Computed values

- BiSbSeTe2 (space group P2_1/m, No. 11): SevenNet-0+D3(BJ) (machine-learned potential) (remark: without LO-TO splitting) ω_max(Γ) 169 cm^-1
- PdGa2Si2 (space group P-3m1): PET-OMAD-S (machine-learned potential) (remark: without LO-TO splitting) ω_max(Γ) 429 cm^-1
- BeSnCTe (space group I212121): MACE-MPA-0 (machine-learned potential) (remark: without LO-TO splitting) ω_max(Γ) 693 cm^-1
- SnAl7 (space group P4/mmm): GGA-PBEsol (remark: without LO-TO splitting) ω_max(Γ) 309 cm^-1
- BeSnAs2 (space group R3m, No. 160): PET-MAD-S 1.6 (machine-learned potential) (remark: without LO-TO splitting) ω_max(Γ) 457 cm^-1
- Ta2O5 (space group Cmmm), +1.5% uniaxial strain along [100]: GGA-PBE (remark: without LO-TO splitting) ω_max(Γ) 829 cm^-1
- InGaAs2 (space group P3m1): GGA-PBEsol (remark: without LO-TO splitting) ω_max(Γ) 249 cm^-1
- Li2TaNbS6 (space group R3): SevenNet-0 (machine-learned potential) (remark: without LO-TO splitting) ω_max(Γ) 448 cm^-1
- MoS2, nanosheet, -0.5% uniaxial strain along a shortest lattice vector: MACE-MPA-0 (machine-learned potential) (remark: without LO-TO splitting) ω_max(Γ) 451 cm^-1
- HfZrN2 (space group P4/nmm, No. 129): GGA-PBEsol (remark: without LO-TO splitting) ω_max(Γ) 538 cm^-1
- hexagonal InN, +1.5% uniaxial strain along [0001]: PET-OMat-S (machine-learned potential) (remark: without LO-TO splitting) ω_max(Γ) 529 cm^-1 [measured: InN (F-43m): highest zone-centre phonon = 457 cm⁻¹ (film, Raman scattering)]
- MoSSe, nanosheet, +1% biaxial strain in its plane: GGA-PBE (remark: without LO-TO splitting) ω_max(Γ) 424 cm^-1
- BN (space group P-6m2), +1.5% biaxial strain in the (0001) plane: r2SCAN+rVV10 (remark: without LO-TO splitting) ω_max(Γ) 1286 cm^-1 [measured: unstrained BN (hexagonal, AA' stacking, P63/mmc): highest zone-centre phonon = 1367 cm⁻¹ (infrared spectroscopy)]
- InSn (space group Pm-3m, No. 221): PW91 (remark: without LO-TO splitting) ω_max(Γ) 81 cm^-1
- MgZnO2 (space group Cm, No. 8), at 6 GPa: GGA-PBEsol (remark: without LO-TO splitting) ω_max(Γ) 584 cm^-1
- Li2MgHg (space group Fm-3m, No. 225): PET-MAD-S 1.6 (machine-learned potential) (remark: without LO-TO splitting) ω_max(Γ) 354 cm^-1
- ScGaO3 (space group Cm, No. 8), on the lattice of InGaO3: GGA-PBE (remark: without LO-TO splitting) ω_max(Γ) 666 cm^-1
- PdSeS (space group P2_1/c, No. 14), +1% uniaxial strain along [001]: r2SCAN+rVV10 (remark: without LO-TO splitting) ω_max(Γ) 446 cm^-1
- SiC (space group Amm2): Tersoff (force field) (remark: doubtful: the result may have an error that comes from the set-up or the analysis; without LO-TO splitting) ω_max(Γ) 1637 cm^-1 [measured: SiC (3-layer polytype, F-43m): highest zone-centre phonon = 795 cm⁻¹ (Raman)]
- Y3InN4 (space group I4/mmm, No. 139): GGA-PBEsol (remark: without LO-TO splitting) ω_max(Γ) 464 cm^-1
- Pb2SeTe (space group P4mm, No. 99), +1% uniaxial strain along [001], other dimensions held: LDA (remark: without LO-TO splitting) ω_max(Γ) 113 cm^-1
- AgBF4 (space group Cmcm, No. 63): PET-MAD-S 1.6 (machine-learned potential) (remark: without LO-TO splitting) ω_max(Γ) 1051 cm^-1
- Zn2SSe (space group P3m1, No. 156), -4.5% biaxial strain in the (0001) plane: GGA-PBE (remark: without LO-TO splitting) ω_max(Γ) 301 cm^-1
- WO3 (space group Pm-3m, No. 221), -3% uniaxial strain along [111]: GGA-PBE (remark: without LO-TO splitting) ω_max(Γ) 584 cm^-1